Computed values

Ir-Sn compound IrSn2 (Fm-3m, cubic) by revPBE+D3 => mean atomic volume 21 Å^3/atom; vs expt.: volume 21.22 Å³/atom (diffraction)
β-potassium chromate by r2SCAN meta-GGA => cohesion energy 4.50 eV atom⁻¹
alpha-Sm (R-3m) by r2SCANh (remark: 4f moments left out) => spin magnetic moment of Sm 0.29 μB; vs expt.: ordered moment 0.1 μB (rhombohedral, for Sm)
Na3MoO4Cl (P4/nmm, tetragonal) by HSE06 hybrid DFT => mean atomic volume 17 Å^3/atom; vs expt.: volume 16.66 Å³/atom (296 K, diffraction)
rock-salt PbSe (Fm-3m) by vdW-DF3-opt2 => TO phonon frequency at Γ 50.0 cm-1; vs expt.: zone-centre TO phonon 5.4 meV (far-infrared reflection)
L12 ThRh3 by r2SCAN meta-GGA => mean atomic volume 17 Å^3/atom; vs expt.: volume 17.73 Å³/atom (diffraction)
calcium metaniobate (Pbcn, orthorhombic) by rVV10 => formation enthalpy -3.1 eV atom⁻¹; vs expt.: formation enthalpy -2675.2 kJ/mol (298 K)
zirconium germanide (Zr5Ge3) (P63/mcm, hexagonal) by B3LYP => unit-cell edge length a 8.146 Å, lattice constant c 5.646 Å; vs expt.: a = 8.049, c = 5.613 Å (hexagonal Mn5Si3-type, powder, XRD Rietveld refinement)
lanthanum hexaboride (Pm-3m, cubic) by revPBE+D3 => orientation-averaged shear modulus G 139 GPa, polycrystalline elastic modulus E 332 GPa, Poisson coefficient ν in the isotropic approximation 0.195, elastic tensor component C11 496 GPa, elastic tensor component C12 23.8 GPa, elastic tensor component C13 23.8 GPa; vs expt.: Young's modulus 479 GPa (CaB6 type), Poisson's ratio 0.2, C11 474 GPa (single crystal, 200 K, ultrasonic), C12 18 GPa (single crystal, 200 K, ultrasonic)
C14 NbFe2 by BLYP => unit-cell edge length a 4.848 Å, lattice constant c 8.020 Å; vs expt.: a = 4.831, c = 7.882 Å (C14, 298 K)
γ-CsPbI3 (Pnma), on the r2SCAN+rVV10 structure by PBE0 => calculated minimum direct band gap 2.93 eV
ytterbium arsenide (Fm-3m, cubic) by r2SCAN+rVV10 => spin magnetic moment of Yb 0.48 μB; vs expt.: ordered moment 0.85 μB (rock salt, for Yb, earlier experiment)
pseudo-hollandite TlCr5Se8 by r2SCAN meta-GGA => spin magnetic moment of Cr 2.94 μB
BaIn2O4 (P21/c) by HSE06+D3 => calculated minimum direct band gap 2.91 eV; vs expt.: band gap 2.8 eV (monoclinic, powder, diffuse reflectance)
alpha-cobalt(II) iodide by HSE06, corrected for spin-orbit coupling => calculated band gap 2.7 eV
lead(II) oxide (P4/nmm, tetragonal) by DFT (PBEsol) => high-frequency relative permittivity 6.52